Computed values

zirconium tin carbide (Zr₂SnC) (space group P6₃/mmc), in the Zr₂GeC lattice by SG4 -> calculated energy band gap 0.0 eV
PF₃ (space group Ama2), under biaxial strain of -0.75% in the (100) plane by rev-vdW-DF2 -> calculated energy band gap 5.7 eV
zirconium tin sulfide (Zr₂SnS₆) (space group P-3m1), under biaxial strain of -2.4% in the (0001) plane by HSE06+D3 -> calculated energy band gap 1.5 eV
intermetallic YbAg₂ (space group Fd-3m) by DFT-r2SCAN (remark: 4f levels left out) -> calculated energy band gap 0.0 eV
intermetallic NiPd₃Au₂Sn₈ (space group Pm) by DFT-HSE06 -> calculated energy band gap 0.0 eV
SrAu₂GeS₄ (space group I222) by DFT (LDA) -> calculated energy band gap 0.2 eV
C18H4F4N4S4 (space group P-1), at 2 GPa by HSEsol -> calculated energy band gap 1.7 eV
CaAs2O4 (space group I4/mmm) by DFT-HSE06 -> calculated energy band gap 2.1 eV
titanium ruthenium bromide (TiRuBr₆) (space group P-31m), under biaxial strain of -0.5% in the (0001) plane by DFT-HSE06 -> calculated energy band gap 1.4 eV
MnBAsO (space group Pmc2₁), pressure: 6 GPa by HSE12 -> calculated energy band gap 0.0 eV
RhSbSe₄ (space group C2/m) by TASK -> calculated energy band gap 0.3 eV
cesium potassium niobium oxide (CsKNb₂O₆) (space group Amm2), in the RbKNb₂O₆ lattice by DFT-HSE06 -> calculated energy band gap 3.8 eV
intermetallic Zr₆FeCd₅ (space group Immm), pressure: 6 GPa by DFT-HSE06 -> calculated energy band gap 0.0 eV
intermetallic PdNi₃Au₃In₃ (space group P3m1), under biaxial strain of -2.4% in the (0001) plane, other dimensions fixed by DFT-PBEsol -> calculated energy band gap 0.0 eV
HgIn₄P₄Te (space group R3m) by DFT-HSE06 -> calculated energy band gap 0.3 eV
Ca₄Cd₂As₂BiSb (space group Cm), in the Ca₄Mg₂As₂BiSb lattice by DFT-HSE06 -> calculated energy band gap 1.1 eV
Mn6NiBi2 (space group P-62m) by HISS -> calculated energy band gap 0.0 eV
indium gallium sulfide (InGaS₃) (space group P6₁), uniaxial strain ε = -4.5% along [0001] by HSE12s -> calculated energy band gap 3.3 eV [experiment: unstrained InGaS3 (P61): band gap 2.73 eV (imaging spectroscopic ellipsometry)]
intermetallic Al₂Ni (space group I4/mcm) by DFT-HSE06 -> calculated energy band gap 0.0 eV
gold manganese sulfide (Au₄MnS₄) (space group I-42m) by DFT-r2SCAN -> calculated energy band gap 0.0 eV
bismuth ruthenium iron oxide (Bi₂RuFeO₆) (space group P4/mmm), pressure: 20 GPa by OFR2 -> calculated energy band gap 0.0 eV
molybdenum niobium sulfide (MoNbS₄) (space group Pmma) by HSE06+D3(BJ) -> calculated energy band gap 0.0 eV
SnCl₂F (space group I4/mmm), in the PbCl₂F lattice by GLLB-SC -> calculated energy band gap 3.1 eV
ordered HgS₀.₂₅Se₀.₇₅ (space group C2/m), in the Pb₄SSe₃ lattice by DFT-HSE06 -> calculated energy band gap 0.0 eV
vanadium iron carbide (VFe₂C) (space group Pna2₁) by DFT-PBEsol -> calculated energy band gap 0.0 eV
lanthanum lead hafnium arsenide (LaPbHfAs₃) (space group P2₁/m) by DFT-HSE06 -> calculated energy band gap 0.0 eV
ScSF (space group P6₃/mmc) by HSE12 -> calculated energy band gap 2.9 eV
CuRuI6 (space group C2/m) by DFT (LDA) -> calculated energy band gap 0.0 eV
ordered Si₁.₅Ge₀.₅C (space group Cmc2₁) by DFT-r2SCAN -> calculated energy band gap 1.4 eV
silver copper selenide (AgCu₃Se₂) (space group C2/m) by DFT-HSE06 -> calculated energy band gap 0.0 eV
lead tin zinc selenide (PbSnZnSe₃) (space group P2₁/m) by DFT-r2SCAN -> calculated energy band gap 1.1 eV
Zr₃PtPdNiSi₃ (space group P-62m) by TM -> calculated energy band gap 0.0 eV